First-principles data

BiSb3SeTe5, sheet, +4% uniaxial strain in its plane, at right angles to a shortest lattice vector by r²SCAN (remark: doubtful) => IP 5.2 eV
full-Heusler TiCo<sub>2</sub>Sn, biaxial ε<sub>∥</sub> = -1.5%, (110) plane by GGA-PBEsol => net magnetization 0.5 μB per atom [measured: unstrained TiCo2Sn (L2_1 Heusler, Fm-3m): saturation moment per atom 0.4925 μB (5 K, SQUID magnetometry)]